Computed values

Crystal & Space group & Case & Method & Remark & Result & experiment \\
\hline
TaNbCN & Cm & -3.6% strain along [010], no Poisson relaxation & LDA & - & density of states within about 0.4 eV of the Fermi energy 0.368 states/eV per atom & - \\
LaLuAl2O6 & P-3m1 & - & PBE & - & conduction-band effective mass 0.39 mₑ & - \\
HfSi3O8 & C2 & - & PBE & - & ΔH_f -2.93 eV/atom & - \\
Ga4Sb3Bi & Cm & - & PBEsol & - & ΔH_f -0.06 eV/atom & - \\
Te & Pm-3m & under biaxial strain of -0.75% in the (110) plane & PBEsol & - & volume 31.1 Å^3/atom & unstrained Te (P3121): volume 34.00 Å³/atom (diffraction) \\
Pt2SnTe6 & P-3m1 & under uniaxial strain of -3% in the [1-100] direction & LDA & - & theoretical E_gap 0.00 eV & - \\
Sr2HfTiO6 & Pmm2 & +1.5% [010]/[100] shear strain & SCAN & doubtful & directionally averaged hole effective mass (harmonic mean) 1.323 mₑ & - \\
Sr2MgWO6 & I4/m & - & PBE & - & lattice parameter along the a axis 5.627 angstrom; lattice constant c 8.052 angstrom; theoretical density 6.245 g cm⁻³; mean NN distance 2.092 angstrom & a = 5.588, c = 7.945 Å (295 K, powder diffraction) \\
RuSe2 & Pnnm & - & HSE06 & - & theoretical E_gap 1.38 eV & RuSe2 (Pa-3): band gap 0.9 eV \\
InGaP2 & P3m1 & - & PET-OMat-S (machine-learned potential) & - & ΔH_f -0.29 eV/atom & - \\
Sr2TiPbO6 & Amm2 & at 12 GPa & PBE & - & longest Sr bond length in the first coordination shell 2.877 angstrom; relative volume change -9.589 % & - \\
AgGaSeTe & I212121 & - & PET-OMat-S (machine-learned potential) & - & ΔH_f -0.36 eV/atom & - \\
AlB7N8 & Cmm2 & -3% strain along [001], no Poisson relaxation & HSE06@PBE & - & theoretical smallest valence-to-conduction band gap at the same k-point 5.507 eV & - \\
InAlP2 & P-4m2 & under biaxial strain of -1% in the (001) plane & GW (G0W0@PBE) & - & theoretical E_gap 2.15 eV & Al0.5In0.5P (alloy, F-43m): smallest direct gap 2.61 eV (film, 6e+17 carriers per cm³, p-type cladding layer in laser structure, photoreflectance) \\
B2 ZrRu & - & at 20 GPa & revPBE & - & density of states within about 0.2 eV of the Fermi energy 0.292 states/eV per atom; average Fermi velocity 6.803 10⁵ m/s & - \\
HfMoN2 & P-3m1 & - & AM05 & doubtful: it includes the strain energy of another functional's geometry & ΔH_f -0.95 eV/atom & - \\
Ga2BSb3 & P3m1 & at 1.5 GPa & r²SCAN+D4 & - & density of states within about 0.2 eV of the Fermi energy 0.027 states/eV per atom & - \\
SnO & - & sheet, in-plane ε_xx = ε_yy = -0.8% & HSE06@PBE & - & conduction band minimum below the vacuum level 2.71 eV & - \\
Pb3CGe2 & Cm & - & PBEsol & - & density of states within about 0.4 eV of the Fermi energy 0.256 states/eV per atom & - \\
CoSb2Te4 & - & sheet & PBEsol & - & density of states within about 0.2 eV of the Fermi energy 0.487 states/eV per atom; spin polarization near the Fermi level 53.15 %; largest atomic spin magnetic moment 0.900 μB & - \\
Zr3Mo4CrN8 & P3m1 & - & PBEsol & doubtful & ΔH_f -0.90 eV/atom & - \\
kesterite Cu2HgSnSe4 & - & under biaxial strain of +1% in the (001) plane & SevenNet-l3i5 (machine-learned potential) & - & energy difference ΔE with respect to the unstrained lattice 0.742 meV atom⁻¹; mean in-plane normal stress in the tension-positive convention 0.463 GPa & - \\
Cd8SSeTe6 & Pmm2 & under biaxial strain of -0.5% in the (100) plane & Stillinger-Weber (force field) & - & volume 31.7 Å^3/atom & - \\
Pb2ZrTiO6 & P4/mmm & started as P4/mmm & r2SCAN & - & ΔH_f -2.63 eV/atom & - \\
2H-SnS2 & P-3m1 & under uniaxial strain of -1.2% in the [1-100] direction & PBE+D3 & - & volume 23.2 Å^3/atom & - \\
rock-salt ScN & - & - & rev-vdW-DF2 & - & volume 11.3 Å^3/atom & volume 11.39 Å³/atom (diffraction) \\
Mo2SSe2Te & P3m1 & +1.5% biaxial strain in the (0001) plane & LDA & without LO-TO splitting & highest optical phonon frequency at Γ 418 1/cm & - \\
TiHf2O6 & C222 & +2.4% [100]/[010] shear strain & PBE & - & theoretical E_gap 4.24 eV & - \\
La4N2O3 & Pnnm & - & MACE-MPA-0+D3(BJ) (machine-learned potential) & without LO-TO splitting & highest optical phonon frequency at Γ 514 1/cm & - \\
3C-Ag & - & - & PBEsol & - & Hill-averaged Poisson ratio 0.365; polycrystalline P-wave velocity 3.914 km/s; transverse sound velocity v_t of the polycrystalline aggregate 1.804 km/s; Debye temperature from elastic constants 235.4 K & Poisson's ratio 0.37 (fcc, 298 K), longitudinal speed of sound 3650 m/s (298 K), transverse speed of sound 1590 m/s (from measured elastic properties), Debye temperature 225 K (fcc, bulk value) \\
MgGeN2 & R-3m & under biaxial strain of -1% in the (0001) plane & HSE06@PBE & - & theoretical E_gap 3.71 eV & MgGeN2 (Pna21): band gap 4.28 eV (film, optical transmittance) \\
Li5TaO5 & C2/m & under uniaxial strain of -0.75% in the [100] direction & rVV10 & - & energy difference ΔE with respect to the unstrained lattice 0.316 meV atom⁻¹; uniaxial stress σ (positive in tension) -1.066 GPa & - \\